Within PBEsol, the (11-20) surface of Li1 Sb1 Te2 (P-3m1) (slab thickness = 4.3 Å) is found to have a theoretical Eg^dir of 1.227 eV.
A nanosheet of Al1 Ga2 Li3 S6 (C2) (1 ML) was studied in HSE06@PBE, where its theoretical Eg^dir equals 3.811 eV.
The (101) surface of Ga1 Na1 Se2 (I4/mcm) (slab thickness = 4.9 Å) was studied in PBE0@PBE, where its theoretical Eg^dir equals 3.438 eV.
In the lab, bulk Sb2 Se1 Te2 (alloy, R-3m) shows a band gap of 0.38 eV (4.2 K, infrared transmission). Within HSE03, a nanosheet of Sb2 Se1 Te2 (R3m) (3 monolayers) is found to have a theoretical Eg^dir of 0.297 eV.
In experiments on SiC (cubic, F-43m), the smallest direct gap is 6.0 eV (300 K). 4H-SiC (P63mc) was studied in MS2, where its theoretical Eg^dir equals 3.682 eV.
Experiment gives bulk CuCl (F-43m) a band gap of 3.3 eV. Within PBE, the (110) surface of zinc-blende copper monochloride (slab thickness = 9.4 Å) is found to have a theoretical Eg^dir of 1.062 eV.
As measured, LiInTe2 (tetragonal, I-42d) has a band gap of 1.5 eV (direct). LiInTe2 (lithium indium ditelluride) (P3m1) was studied in LAK, where its theoretical Eg^dir equals 0.636 eV.
In the lab, WSeS (alloy, P63/mmc) shows an optical gap of 1.77 eV (1 layer, micro-photoluminescence peak). Within r2SCAN+D3(BJ)-ATM, a nanosheet of WSeS (tungsten sulfide selenide) (C2/m) (1 ML) is found to have a theoretical Eg^dir of 1.821 eV.
When bulk ZnO (P63mc) is measured, the band gap is 3.4 eV. The (001) surface of rock-salt zinc monoxide (Fm-3m) (slab thickness = 4.3 Å) was studied in HSE06@PBE, where its theoretical Eg^dir equals 3.540 eV.
Within PBEsol+D3(BJ), Bi1 Cl4 Li1 (C2/m) is found to have a theoretical Eg^dir of 2.935 eV.
The (11-20) surface of Cd2 Se1 Te1 (P3m1) (slab thickness = 8.9 Å) was studied in PBE, where its theoretical Eg^dir equals 1.565 eV.
In experiments on bulk SiO2 (P42/mnm), the optical gap is 8.75 eV (single crystal, 290 K, optical absorption threshold). Within PBE, the (100) surface of SiO2 (silicon(IV) oxide) (P2_1) (slab thickness = 13.1 Å) is found to have a theoretical Eg^dir of 1.679 eV.
Within PBEsol, the (11-20) surface of As1 Ga1 In2 P2 (P3m1) (slab thickness = 4.1 Å) is found to have a theoretical Eg^dir of 1.859 eV.
Within HSE06@PBE, the (11-20) surface of Cd1 Hg1 S4 Zn2 (P3m1) (slab thickness = 9.8 Å) is found to have a theoretical Eg^dir of 2.556 eV.
Within LDA, a sheet of Ga3Se2S (Cm) (1 layer) is found to have a theoretical Eg^dir of 2.057 eV.
The (110) surface of Na2PS3 (C2/m) (16.7 Å film) was studied in HSE06@PBE, where its theoretical Eg^dir equals 4.241 eV.